First-principles data

[GGA-PBEsol] Cu2ZnSiO4 (P-3m1): DOS within ~0.2 eV of E_F = 0.354 states/eV per atom
[EAM (force field)] NiAgCu2 (P2/m) (remark: without LO-TO splitting): highest optical phonon frequency at Γ = 252 1/cm
[LDA (VWN)] cubic cesium lead fluoride: calculated electronic band gap = 2.58 eV
[GGA-PBE] ordered Ba0.25Sr0.75 (Fm-3m): elastic stiffness coefficient c44 = 15.43 GPa, Poisson's ratio (Voigt–Reuss–Hill average) = 0.237
[SevenNet-l3i5 (machine-learned potential)] Ta6AuPd (Pm-3): bulk modulus = 204 GPa
[r²SCAN] MgSiO3 (magnesium metasilicate) (R32), -1.2% uniaxial strain along [1-100]: calculated electronic band gap = 5.71 eV; vs experiment: unstrained MgSiO3 (enstatite, Pbca): band gap = 8.8 eV (300 K, normal-incidence specular reflectance)
[GGA-PBEsol] Al3SbAs2 (P3m1) (remark: doubtful): electron effective mass = 0.10 mₑ
[MACE-MPA-0 (machine-learned potential)] Ag3Ni3Sn2 (P-4m2): formation energy per atom = 0.00 eV/atom
[GGA-PBE] AuNiSn2 (R3): DOS within ~0.4 eV of E_F = 0.482 states/eV per atom
[PET-MAD-S 1.6 (machine-learned potential)] Ag2ZnSnS4 (silver zinc tin sulfide) (Pmn21): bulk modulus = 57 GPa
[r²SCAN] ordered ZnS0.5Se0.5 (P3m1), -1.6% biaxial strain in the (0001) plane: out-of-plane strain ε_⊥ for the (0001) orientation = 0.936 %
[GGA-PBEsol] Al2O3 (alumina) (Pbcn): volume per atom = 8.4 A^3/atom; vs experiment: Al2O3 (R-3c): volume = 8.47 Å³/atom (diffraction)
[PW91] SnSrHfTiO6 (Pmm2): hole conductivity effective mass (directional harmonic mean) = 0.550 mₑ
[GGA-PBEsol] TlYGe2N4 (I-4): calculated electronic band gap = 0.80 eV
[GGA-PBE] BaS2 (C2/c), +2.25% shear strain between [100] and [010] (remark: doubtful): electron effective mass = 0.44 mₑ
[GGA-PBE] As2TaOsO8 (I-4), on the lattice of Sb2TaOsO8: magnetic moment per atom = 0.07 Bohr magnetons per atom
[GGA-PBE] LaYAl2O6 (R32), -0.5% biaxial strain in the (0001) plane: volume per atom = 10.7 A^3/atom
[GGA-PBEsol] K3Cl2Br (I4/mmm), +1% uniaxial strain along [110]: wavenumber of the lowest-lying optical phonon at the Brillouin zone centre (negative if imaginary) = 39.27 1/cm
[WC] ordered Mg0.5Zn0.5O (Pmn21): calculated E_g (direct) = 1.784 eV; vs experiment: Mg0.5Zn0.5O (alloy, P63mc): band gap = 4.5 eV (film)
[GGA-PBEsol] Hf5CN4 (R-3m), -2% uniaxial strain along [0001]: DOS within ~0.2 eV of E_F = 0.270 states/eV per atom, E_strained − E_unstrained = 5.588 meV atom⁻¹, uniaxial stress (tension positive) = -7.756 GPa
[r²SCAN] CrMoC2 (P4/mmm): DOS within ~0.2 eV of E_F = 0.334 states/eV per atom, mean Fermi speed = 4.949 10⁵ m/s, spin polarization near the Fermi level = -19.24 %, polycrystalline shear modulus in the Voigt-Reuss-Hill approximation = 179.0 GPa, Hill Young's modulus E_H = 447.4 GPa, elastic stiffness coefficient c11 = 545.4 GPa
[r²SCAN] SnGeSiS6 (Cc), -3% biaxial strain in the (001) plane: d_max from Sn to its first coordination shell = 2.445 Å, out-of-plane strain ε_⊥ for the (001) orientation = 2.719 %
[GGA-PBE] SnSe (tin selenide), ultrathin sheet, +2% biaxial strain in its plane: avg. NN distance r_NN = 2.719 Å, geometric thickness (center to center of the outermost atoms) = 2.753 Å, shortest center-to-vertex distance in the Se coordination polyhedron = 2.719 Å
[r²SCAN] BaSrHf2O6 (P4/mmm): a = 4.134 Å, c-axis lattice parameter = 8.268 Å, crystal density = 7.965 g cm⁻³, avg. NN distance r_NN = 2.229 Å, shortest center-to-vertex distance in the O coordination polyhedron = 2.040 Å, d_max from O to its first coordination shell = 2.094 Å